First-principles data

| crystal | space group | case | method | mean atomic volume [Å³ per atom] | measured |
|---|---|---|---|---|---|
| Zr₃Zn intermetallic | Pmmm, no. 47 | - | WC | 20 | - |
| CdZn3SeTe3 | R3m | - | r2SCAN+D4 | 28 | - |
| CdZn₃Se₄ (cadmium zinc selenide) | Pmm2, no. 25 | - | MS0 | 24 | - |
| InBAl₂Sb₄ | I-4, no. 82 | - | r²SCAN | 28 | - |
| CaIn2SnO6 | R3 | at 3 GPa | HISS | 13 | - |
| Al₂CO | P-4m2, no. 115 | +4.5% biaxial strain in the (001) plane | MACE-MPA-0 (machine-learned potential) | 12 | - |
| MgYAu₂Zn₂ intermetallic | P-3m1, no. 164 | - | mBEEF | 19 | - |
| In₃P₂ (indium phosphide) | P-3m1, no. 164 | - | HSE06 | 25 | - |
| ZrAg₅ intermetallic | P4/mmm, no. 123 | - | r²SCAN | 18 | - |
| Li5PSe | P4/mmm | - | GGA-PBEsol | 15 | - |
| CdIn2SiAsP3 | Cm | - | r²SCAN | 24 | - |
| cubic Hf₃N₄ | - | -1.5% uniaxial strain along [110] | HISS | 11 | unstrained Hf3N4 (I-43d): volume 10.75 Å³/atom (diffraction) |
| BaPbCdO2Br2 | Cm | - | vdW-DF-C09 | 24 | - |
| Fe₂MnMo₃W₃Nb₃ | Imm2, no. 44 | - | SevenNet-0 (machine-learned potential) | 15 | - |
| Hg₅Sn₃Se₈ (mercury tin selenide) | R-3m, no. 166 | - | PET-OMat-S (machine-learned potential) | 26 | - |
| Zn₃Hg₂Se₄Te | R3m, no. 160 | - | MACE-MPA-0 (machine-learned potential) | 28 | - |
| K₃RbSeSO₆ | P3m1, no. 156 | - | r²SCAN | 19 | - |
| Au₂Tl₂Se₃S | Amm2, no. 38 | +1.2% uniaxial strain along [010] | HISS | 27 | - |
| Lu₂Ti₂O₇ (lutetium titanium oxide) | C2/m, no. 12 | -1.5% uniaxial strain along [001] | HSE06 | 14 | - |
| PdPtNi₂ intermetallic | P4/mmm, no. 123 | - | HSE06 | 14 | - |
| ZrTe | P-6m2 | -1.5% uniaxial strain along [11-20] | WC | 24 | unstrained ZrTe (P-6m2): volume 23.68 Å³/atom (diffraction) |
| YLi₂SbSe₄ | P2/m, no. 10 | - | r²SCAN | 23 | - |
| ZrAlSe (zirconium aluminum selenide) | P4/nmm, no. 129 | - | HSE06 | 20 | - |
| MoNi₃ intermetallic | P6₃/mmc, no. 194 | - | r2SCAN+rVV10 | 11 | MoNi3 (Pmmn): volume 11.90 Å³/atom (diffraction) |
| 1T-PtS₂ | - | +1.5% biaxial strain in the (10-10) plane | r2SCAN+D3(BJ) | 19 | unstrained PtS2 (P-3m1): volume 18.26 Å³/atom (diffraction) |
| Sc₅YN₆ (scandium yttrium nitride) | Pmmm, no. 47 | - | r²SCAN | 12 | - |
| KLiO (potassium lithium oxide) | Cmce, no. 64 | - | r²SCAN | 15 | - |
| CdKSbCl₆ | P312, no. 149 | -2% biaxial strain in the (0001) plane | HISS+SOC | 31 | - |
| anti-ThCr2Si2-type BiEr₂O₂ | - | - | HSE06 | 20 | - |
| Ta₂Ti₅ intermetallic | I4/mmm, no. 139 | - | r²SCAN | 17 | - |
| Cd₃HgTe₄ (cadmium mercury telluride) | R3m, no. 160 | - | r²SCAN | 35 | - |
| Ti₃MoC₄ (titanium molybdenum carbide) | R-3m, no. 166 | - | r²SCAN | 10 | - |